According to DFT-r2SCAN, the orthorhombic CuAuTlP2(110) surface (space group Cmcm) (slab: large) has a r²SCAN adsorption energy of H of -0.18 eV, a CO adsorption energy (r2SCAN) of -0.57 eV and a difference in adsorption energy (H minus CO) at the r2SCAN level of 0.39 eV.
At the DFT-r2SCAN level, the (211) surface plane of tetragonal Ca12Al14O33 (dodecacalcium hepta-aluminate) (space group I-4) shows a surface energy per unit area of 1.16 J/m2.
At the DFT-r2SCAN level, the cubic Co2FeAl(110) surface (space group Fm-3m) shows a r2SCAN-calculated energy of nondissociative adsorption of NH3 of -0.75 eV.
According to DFT-PBEsol, orthorhombic ZnSc11N12 (space group Cmmm) has a V/N of 11.1 Å³/atom.
At the DFT-r2SCAN level, Mg26O25 (space group P4/mmm) shows a V/N of 9.5 Å³/atom.
According to DFT-r2SCAN, rhombohedral RbBe2(BO3)F2 (rubidium beryllium borate fluoride) (space group R32) has a r2SCAN high-frequency relative permittivity of 2.16.
At the G₀W₀@r2SCAN (with r2SCAN's spin-orbit coupling added) level, KSrLaV2O8 (space group R3m) shows a calculated lowest direct G₀W₀ quasiparticle gap including SOC of 5.80 eV and a calculated offset of the smallest direct gap above the band gap in G0W0 with SOC of 0.24 eV.
At the a hybrid's calculation of manganese's light (HSE06 ΔSCF on r2SCAN+U's structure, scaled to measurement) level, Ca(BF4)2 (space group I-4m2) (ion: Mn2+) shows a Mn²⁺ emission energy of 2.74 eV.
According to DFT-r2SCAN, the tetragonal TiVGe(001) surface (space group P4/nmm) has a WF of 3.42 eV.
According to r2SCAN+rVV10, PbHg30Be8TcSe40 (space group P1) (remark: the magnetic order is undecided) has a largest site-resolved magnetic moment of 3.26 μB, a magnetisation μ0M of 0.03 T and an E(lowest non-FM order) − E(FM) of -1 meV per magnetic atom.
According to DFT-r2SCAN, the (001) surface of InSbS4 (space group P2/m) (remark: on (001), next to S) has an activation barrier Ea for dissociative adsorption of H2(g) calculated with the r2SCAN functional of 1.15 eV, an energy of dissociatively adsorbed H2 with adjacent fragments, using the r²SCAN functional of 0.04 eV and a transition-state (TS) energy for H2 splitting at the r2SCAN level of 1.15 eV.
According to DFT-r2SCAN, ZrRe24Ga4 (space group I-43m) has a bulk modulus B0 of 321 GPa.
At the DFT-r2SCAN level, orthorhombic Ni5Cu7 (space group Cmmm) (remark: the magnetic order is undecided) shows a net magnetic moment μ of 0.19 μB per atom.
At the DFT-HSE06 level, orthorhombic Cs12Ag5BiCuV5Te20Se4 (space group F222) shows a calculated direct gap Eg^dir of 0.77 eV and a calculated band gap with SOC of 0.73 eV.
According to DFT-r2SCAN, the orthorhombic Mg2WMoN4(001) surface (space group Pmmn) has a valence band maximum below the vacuum level of 3.27 eV.
According to DFT-r2SCAN, the hexagonal TiAl12(0001) surface (space group P6_3/m) has a r2SCAN-calculated energy of nondissociative adsorption of N2 of -0.76 eV.
At the DFT-r2SCAN level, Sr3PbN (space group Pm-3m) shows a V/N of 29.0 Å³/atom.
According to DFT-r2SCAN, orthorhombic Zr2TiNi2 (space group Pnnm) has a D_calc of 6.87 g/cm³, an energy relative to competing phases of 54 meV per atom, an E_coh of 5.39 eV/atom and a total density of states (TDOS) at EF of 0.83 per eV per atom.
At the DFT-HSE06 level, NaAg3Ge2O6 (space group C2/m) shows a calculated E_gap of 1.79 eV.
According to DFT-r2SCAN, the (001) surface of NaBaHfSbO6 (space group P4/nmm) has a surface energy per unit area of 1.23 J/m2.
According to r2SCAN+rVV10, hexagonal Ca4Al2Sb2Te3 (space group P6_3/mmc) has a V/N of 30.1 Å³/atom.
According to r2SCANh, tetragonal Li6Cu4Be5Sn4SiS20 (space group I-4) has a net magnetic moment μ of 0.00 μB per atom.
At the derived from HSE06, and from a hydrogen-like model (on r2SCAN+rVV10's band mass), and from the study of a defect (r2SCAN+rVV10, against HSE06's band edges) level, F on O's site in Cd4ZnO5 (space group Cmc21) shows a formation energy of the donor in its ionized state for EF at the bottom of the conduction band of -1.28 eV.
At the DFT-r2SCAN level, orthorhombic TlGaO2 (space group Ima2) shows a modulus of rigidity (G) of 19 GPa and a Young's modulus (Y) of 54 GPa.